Simulation summary

formula & symmetry & system & functional & remark & result & measured \\
\hline
Ga3AlP4 & P-4m2 & - & PET-OMAD-S+D3(BJ) (machine-learned potential) & - & elastic stiffness constant C$_{44}$ 58.11 GPa; Voigt-Reuss-Hill Poisson ratio ν$_{VRH}$ 0.278; empirical-model Hv 6.686 GPa; aggregate compressional wave velocity V$_P$ 6.156 km/s; transverse elastic wave velocity in the polycrystal 3.413 km/s; Debye temperature Θ$_D$ from the average sound velocity 419.4 K & - \\
BN & F$\bar{4}$3m & at 3 gigapascals & DFT-PBEsol & - & electron band mass 0.38 m_e & - \\
GaInSeTe & Fmmm & (001) in-plane biaxial strain of +2.25%, no out-of-plane cell relaxation & PET-MAD-S 1.6 (machine-learned potential) & - & strain energy 5.375 meV per atom; average in-plane stress (tensile positive) 1.262 GPa & - \\
zinc-blende CdS & - & -3% biaxial strain parallel to (111) & Stillinger-Weber (force field) & - & V/N 24 Å³/atom & unstrained CdS (F-43m): volume = 24.81 Å³/atom (diffraction) \\
Si$_2$GeC & Cm & at 16 gigapascals & DFT-PBEsol & - & unit cell dimension a 12.06 Å; lattice parameter b 3.274 Å; lattice parameter c 5.981 Å; volumetric mass density 4.344 g cm⁻³; average nearest-neighbor distance ⟨d$_{NN}$⟩ 1.970 Å; shortest Ge nearest-neighbour distance 2.235 Å & - \\
NbTa$_4$C$_5$ & R$\bar{3}$m & - & PET-OMat-S (machine-learned potential) & - & V/N 11 Å³/atom & - \\
ZrSnBa$_2$O$_6$ & P4/mmm & - & DFT-PBEsol & - & calculated minimum direct band gap 2.547 eV & BaZr0.5Sn0.5O3 (alloy, Pm-3m): band gap = 4.2 eV (UV-vis diffuse reflectance at room temperature) \\
Ca2CoSn2O7 & P-421m & - & PBE+U & - & magnetic moment 0.0 μB/atom & - \\
Ni & - & - & DFT (LDA) & - & magnetic moment 0.6 μB/atom & saturation moment per atom = 0.61 μB (fcc, 0 K) \\
Ti$_3$ZrSi$_4$ & Pm & - & PET-OMat-S (machine-learned potential) & - & V/N 16 Å³/atom & - \\
TaNbBi2 & Cm & - & PET-OMAD-S (machine-learned potential) & - & Voigt–Reuss–Hill shear modulus 42.71 GPa; Young's modulus (Voigt–Reuss–Hill average) 114.3 GPa; Voigt-Reuss-Hill Poisson ratio ν$_{VRH}$ 0.338; aggregate compressional wave velocity V$_P$ 3.688 km/s; transverse elastic wave velocity in the polycrystal 1.826 km/s; Debye temperature Θ$_D$ from the average sound velocity 216.4 K & - \\
Bi$_2$Se$_3$ & - & two-dimensional structure & DFT-r2SCAN & - & ionization potential 6.2 eV & - \\
NaCl & - & in the unit cell of AgCl & PET-OMAD-S (machine-learned potential) & without LO-TO splitting & highest Γ-point phonon frequency 204 cm^-1 & NaCl (Fm-3m): highest zone-centre phonon = 164 cm⁻¹ (film, far-infrared transmission) \\
Pd$_2$NaO$_3$ & R$\bar{3}$m & - & RPBE & doubtful: the gap is so narrow that the bands may be crossed or inverted & calculated band-gap energy 0.1 eV & - \\
NiAl$_2$Co & Cm & - & LDA (VWN) & - & N(E) within ~0.2 eV of E$_F$ 0.510 states/eV per atom; mean Fermi velocity ⟨v$_F$⟩ 3.382 10⁵ m/s & - \\
orthorhombic NaBF$_4$ & - & - & r2SCAN+D3(BJ) & - & calculated minimum direct band gap 9.209 eV & - \\
Co$_8$MoNbTa$_2$ & P3m1 & +1.6% biaxial strain parallel to (0001) & PET-OMat-S (machine-learned potential) & - & V/N 13 Å³/atom & - \\
AlGaNAs & P3m1 & -2.4% biaxial strain parallel to (0001) & DFT (LDA) & - & N(E) within ~0.2 eV of E$_F$ 0.169 states/eV per atom & - \\
MgIn3 & Pm-3m & - & DFT-PBEsol & - & N(E) within ~0.2 eV of E$_F$ 0.383 states/eV per atom; mean Fermi velocity ⟨v$_F$⟩ 12.72 10⁵ m/s & - \\
Al$_{10}$CuPt$_4$ & I4/mmm & [110] axis strained uniaxially by -1.2% & DFT (LDA) & - & N(E) within ~0.4 eV of E$_F$ 0.365 states/eV per atom & - \\
LaAlO3 & R3m & - & DFT-PBEsol & - & calculated band-gap energy 3.3 eV & LaAlO3 (perovskite): band gap = 5.6 eV (d-state bandgap) \\
InBi & P4/nmm & - & optB88-vdW & - & N(E) within ~0.2 eV of E$_F$ 0.271 states/eV per atom & - \\
α-Si$_3$N$_4$ & - & - & DFT-PBE & - & calculated band-gap energy 4.7 eV & optical gap = 5.6 eV (powder, diffuse reflectance edge) \\
Pt3PdGeSi3 & Pm & +1.6% biaxial strain in the (001) plane, other dimensions held & DFT-PBE & - & average nearest-neighbor distance ⟨d$_{NN}$⟩ 2.464 Å; shortest Si nearest-neighbour distance 2.431 Å; maximum first-shell Si–neighbour separation r$_{max}$ 3.012 Å & - \\
CdPbSSe & R3m & - & PET-OMAD-S (machine-learned potential) & - & V/N 31 Å³/atom & - \\
SrSO3 & P21/m & - & TPSS & doubtful: it includes the strain energy of another functional's geometry & formation energy per atom -2.2 eV per atom & SrSO3 (phase not stated): formation enthalpy = -1177 kJ/mol (298 K) \\
Li2TaNbO6 & R3 & -2.25% biaxial strain in the (11-20) plane, other dimensions held & DFT-PBEsol & - & average nearest-neighbor distance ⟨d$_{NN}$⟩ 1.912 Å; shortest Nb nearest-neighbour distance 1.887 Å; maximum first-shell Nb–neighbour separation r$_{max}$ 2.074 Å & - \\
rock-salt PbTe & - & [001] axis strained uniaxially by +2.4% & GW (G0W0 from PBE) & - & calculated minimum direct band gap 1.064 eV & unstrained PbTe (rocksalt, Fm-3m): smallest direct gap = 0.32 eV (300 K) \\
ScIn2GaN4 & P3m1 & -2.4% biaxial strain in the (0001) plane & WC & - & hole effective mass (harmonic mean over directions) 0.566 m_e & - \\
Ga$_2$ZnLa$_2$Li & P$\bar{6}$m2 & - & MACE-MPA-0 (machine-learned potential) & doubtful: it relaxed to a cell whose proportions differ from the given one's by over 8% & V/N 23 Å³/atom & - \\
H$_2$TaVS$_6$ & R3 & - & DFT-r2SCAN & - & N(E) within ~0.2 eV of E$_F$ 0.275 states/eV per atom & - \\
In$_2$TeS & Ima2 & +2.4% biaxial strain parallel to (001) & DFT-PBEsol & - & calculated band-gap energy 0.0 eV & - \\